{"formula": "CsAsSe2", "sg": "P21/c", "xc": "r2SCAN+rVV10", "E_form [eV per atom]": -0.76}
{"formula": "Hg3TeS2(2 2 -1)", "sg": "Cc", "xc": "r2SCAN+rVV10", "surface energy [J/m²]": 0.33}
{"formula": "V3CP", "sg": "Cmcm", "xc": "r²SCAN", "crystal density [g cm⁻³]": 5.81, "formation energy with respect to competing phases [meV per atom]": 11, "cohesion energy [eV per atom]": 5.80, "N(EF) [per eV per atom]": 0.69}
{"formula": "Al2MgGeN4", "sg": "Pc", "case": "ion: Cu, by: interstitial, directions: 1", "xc": "HSE06 (on a learned potential's structures, which DFT didn't relax again where its forces were small, with any size correction from that potential's own relaxations, and in HSE06's lattice)", "HSE06-calculated migration energy Em of Cu_i along the easiest route [eV]": 0.325}
{"formula": "MoLi2O4", "sg": "Fddd", "case": "no spin", "xc": "HSE", "calculated smallest direct band-gap energy Eg,dir [eV]": 6.23, "crystal density [g cm⁻³]": 2.67, "measured": "MoLi2O4 (R-3): density 3.03 g/cm³ (single crystal)"}
{"formula": "Zn2ScGe2(1 5 1)", "sg": "Cmcm", "xc": "RPBE", "H adsorption energy (RPBE) [eV]": 0.08, "Cl adsorption energy (RPBE) [eV]": -1.63, "RPBE adsorption energy difference E_ads(H) − E_ads(Cl) [eV]": 1.71}
{"formula": "TiCoGe", "sg": "P-62m", "case": "(20-21) surface, slab: large", "xc": "r²SCAN", "sulfur adsorption energy calculated with the r²SCAN functional [eV]": -2.73}
{"formula": "M'-type TaLuO4", "case": "Ca substitutional on Lu", "xc": "the study of a defect in DD-RSH-CAM (with r2SCAN's lattice and size correction)", "DD-RSH-CAM donor ionization energy [eV]": 5.43, "DD-RSH-CAM acceptor transition level of the defect relative to the valence band maximum [eV]": 1.68, "DD-RSH-CAM depth of the defect's deepest level from the nearer band edge [eV]": 1.68}
{"formula": "CaSnF6", "sg": "R-3", "xc": "G₀W₀@r2SCAN", "calculated difference between the direct and fundamental G0W0 band gaps without excitonic effects [eV]": 0.03}
{"formula": "Tl7KS8O24F8", "sg": "Cm", "xc": "HSE", "calculated bandgap energy [eV]": 6.26}
{"formula": "ScAsTe(1 0 3)", "sg": "Pnma", "xc": "r2SCAN+rVV10", "surface energy [J/m²]": 0.82}
{"formula": "Bi4Cs2Se7(0 0 1)", "sg": "P2_1/m", "xc": "r²SCAN", "ionization potential (IP) [eV]": 5.55}
{"formula": "CuHfSiAs(1 1 3)", "sg": "P4/nmm", "xc": "r²SCAN", "vacuum work function [eV]": 4.49}
{"formula": "orthorhombic antiperovskite Sr3SiO", "xc": "evGW0 from r2SCAN", "Eg^dir (evGW₀) [eV]": 1.00, "measured": "band gap 0.84 eV (powder, diffuse reflectance)"}
{"formula": "Mg3Ca4(11-20)", "sg": "R-3", "xc": "r²SCAN", "vacuum work function [eV]": 2.85}
{"formula": "Zr8C2O(1 1 1)", "sg": "C2/m", "xc": "r2SCAN+rVV10", "surface energy [J/m²]": 2.08}
{"formula": "Al3TaZr4(2 1 0)", "sg": "I4/mcm", "xc": "GGA-PBEsol", "vacuum work function [eV]": 4.07}
{"formula": "ScCuBaSe3", "sg": "Cmcm", "case": "neutral vacancy on the Se sublattice", "xc": "r2SCAN+rVV10", "net magnetic moment of the vacancy supercell relative to the pristine supercell [μ_B]": 0.00}
{"formula": "ZnPb2O2Cl2", "sg": "C2/m", "xc": "the RPA on parting layers (on PBEsol's orbitals, with r2SCAN+rVV10's spacing and relaxation)", "exfoliation energy per unit area at the RPA level [meV/Å²]": 22.6}
{"formula": "GaTi3C", "sg": "Cmcm", "xc": "GGA-PBEsol", "crystal density [g cm⁻³]": 5.44, "formation energy with respect to competing phases [meV per atom]": -43, "N(EF) [per eV per atom]": 0.69}
{"formula": "RhAsSe", "sg": "P2_13", "xc": "r²SCAN", "B0 [GPa]": 143}
{"formula": "Zr2Ti3Os", "sg": "R-3m", "case": "(11-20) surface", "xc": "r²SCAN", "surface energy [J/m²]": 2.19}
{"formula": "Pb3CaTe4", "sg": "Cmmm", "xc": "r2SCAN+rVV10", "magnetization M [Bohr magnetons per atom]": 0.00}
{"formula": "Bi2AsS2", "sg": "P-1", "xc": "HSE", "calculated bandgap energy [eV]": 1.03}
{"formula": "MgGeTeO6", "sg": "P-31c", "xc": "the study of doping limits (r2SCAN, against HSE06's band edges)", "n-type doping limit below the conduction band minimum [eV]": 0.94, "EF − EV at the p-type doping limit [eV]": 1.85}
{"formula": "Ga15Ag16AsTe8S24", "sg": "P1", "xc": "r2SCANh", "magnetization M [Bohr magnetons per atom]": 0.00}
{"formula": "Fe8TaO4(PO4)7", "sg": "P1", "xc": "r2SCAN+U", "E_form [eV per atom]": -2.19}
{"formula": "HfMgO3", "sg": "R3c", "xc": "an optimally tuned hybrid (PBE-based, with a spin-orbit correction)", "calculated energy difference ΔEg between the smallest direct and fundamental band gaps using the optimally tuned (OT) hybrid [eV]": 0.00}
{"formula": "Ca2ZnN2", "sg": "I4/mmm", "xc": "HSE", "calculated bandgap energy [eV]": 1.65, "measured": "optical gap 1.6 eV (roughly, an indirect gap, at 300 K, by diffuse reflectance, on a polycrystal)"}
{"formula": "InLaSrO4", "sg": "Pmc2_1", "xc": "HSE", "calculated smallest direct band-gap energy Eg,dir [eV]": 4.07, "bandgap calculated with spin–orbit coupling (SOC) [eV]": 3.96}
{"formula": "MgTi2O10P2", "sg": "P2_1/c", "xc": "HSE", "calculated bandgap energy [eV]": 5.07, "measured": "band gap 3.37 eV (powder, diffuse reflectance)"}
{"formula": "KGeON(0 1 0)", "sg": "Pca2_1", "xc": "r²SCAN", "ionization potential (IP) [eV]": 3.15}